{"compound": "KLiMgSe2", "space_group": "No. 119", "method": "TM", "CBM effective mass [m₀]": 0.25}
{"compound": "YCuOS", "space_group": "P4/nmm", "system": "at 5 GPa", "method": "SevenNet-0+D3(BJ) (machine-learned potential)", "volume [Å3/atom]": 14.2}
{"compound": "AgAsLa", "space_group": "No. 187", "method": "DFT-PBEsol", "transverse acoustic velocity v_T in polycrystalline form [km/s]": 2.439, "Debye temperature (elastic) [K]": 283.6}
{"compound": "LaRu2Sn2Y", "space_group": "No. 99", "method": "r2SCAN+SOC", "DOS within ~0.2 eV of E_F [states/eV per atom]": 0.655}
{"compound": "YMnPb", "space_group": "P63/mmc", "method": "DFT (r2SCAN)", "lowest zone-center optical phonon frequency (negative if imaginary) [cm^-1]": -73.62}
{"compound": "FeGa2Te4", "space_group": "No. 111", "method": "DFT (r2SCAN)", "remark": "not the ground state", "cell parameter a [Å]": 5.917, "c [Å]": 6.144, "calculated density [g/cm³]": 5.447, "avg. NN distance r_NN [Å]": 2.636, "smallest first-neighbour distance of gallium [Å]": 2.648, "maximum distance from Ga to its first-shell neighbors [Å]": 2.648}
{"compound": "PdCu3", "space_group": "P63/mmc", "method": "mBEEF", "DOS within ~0.2 eV of E_F [states/eV per atom]": 0.327}
{"compound": "Ge2PbS2Se", "space_group": "No. 36", "method": "PET-MAD-S 1.6 (machine-learned potential)", "lowest zone-center optical phonon frequency (negative if imaginary) [cm^-1]": 32.89}
{"compound": "tetragonal PbTiO3", "space_group": "P4mm", "system": "-2.4% uniaxial strain along [100]", "observed": "unstrained PbTiO3 (P4mm): volume 12.66 Å³/atom (90 K, diffraction)", "method": "SevenNet-0 (machine-learned potential)", "volume [Å3/atom]": 14.3}
{"compound": "Al2In2N3P", "space_group": "No. 8", "method": "BEEF-vdW", "volume [Å3/atom]": 15.6}
{"compound": "CCo6In2N", "space_group": "No. 225", "method": "PBEsol+DMFT", "largest paramagnetic-state d-shell local moment at long times [μ_B]": 0.500, "highest instantaneous on-site magnetic moment of the d electrons [μ_B]": 1.492, "quasiparticle mass enhancement": 1.989}
{"compound": "InLa2Te", "space_group": "No. 63", "method": "PET-MAD-S 1.6 (machine-learned potential)", "heat of formation [eV per atom]": -1.29}
{"compound": "Co4GaSn3", "space_group": "No. 47", "method": "PET-OMat-S (machine-learned potential)", "Debye temperature (elastic) [K]": 231.4}
{"compound": "A15 Nb3Rh", "method": "DFT-PBEsol", "DOS within ~0.2 eV of E_F [states/eV per atom]": 0.788}
{"compound": "Cu2O3", "space_group": "Fdd2", "method": "DFT (LDA)", "heat of formation [eV per atom]": -0.71}
{"compound": "B2BaMgS6Sr", "space_group": "No. 8", "method": "DFT (r2SCAN)", "CBM effective mass [m₀]": 0.79}
{"compound": "Ge2PbSeTe2", "space_group": "No. 156", "method": "rVV10", "K_0 [GPa]": 34}
{"compound": "CsRb2BiF6", "space_group": "R3", "system": "-1% biaxial strain in the (0001) plane", "method": "DFT (r2SCAN)", "cell parameter a [Å]": 6.878, "c [Å]": 17.05, "calculated density [g/cm³]": 4.469, "avg. NN distance r_NN [Å]": 2.425, "smallest first-neighbour distance of fluorine [Å]": 2.207, "maximum distance from F to its first-shell neighbors [Å]": 2.329}
{"compound": "WAs2", "space_group": "C2/m", "method": "v2-sregTM", "DOS within ~0.2 eV of E_F [states/eV per atom]": 0.382}
{"compound": "CdMg2Te6Zn3", "space_group": "No. 156", "method": "HLE17", "CBM effective mass [m₀]": 0.16}
{"compound": "AsB2P", "space_group": "No. 115", "system": "under biaxial strain of +1.5% in the (100) plane", "method": "DFT (r2SCAN)", "remark": "without LO-TO splitting", "ω_max(Γ) [cm^-1]": 752}
{"compound": "KAlSe2", "space_group": "I4/mcm", "method": "PET-OMAD-S (machine-learned potential)", "second-order elastic constant C44 [GPa]": 14.13, "Poisson's ratio (Hill)": 0.235, "isotropic aggregate V_P [km/s]": 3.653, "transverse acoustic velocity v_T in polycrystalline form [km/s]": 2.151, "Debye temperature (elastic) [K]": 241.8}
{"compound": "H2Li2OS", "space_group": "No. 31", "method": "MACE-MPA-0 (machine-learned potential)", "volume [Å3/atom]": 11.9}
{"compound": "CPTi2", "space_group": "No. 194", "method": "DFT (LDA)", "volume [Å3/atom]": 12.0}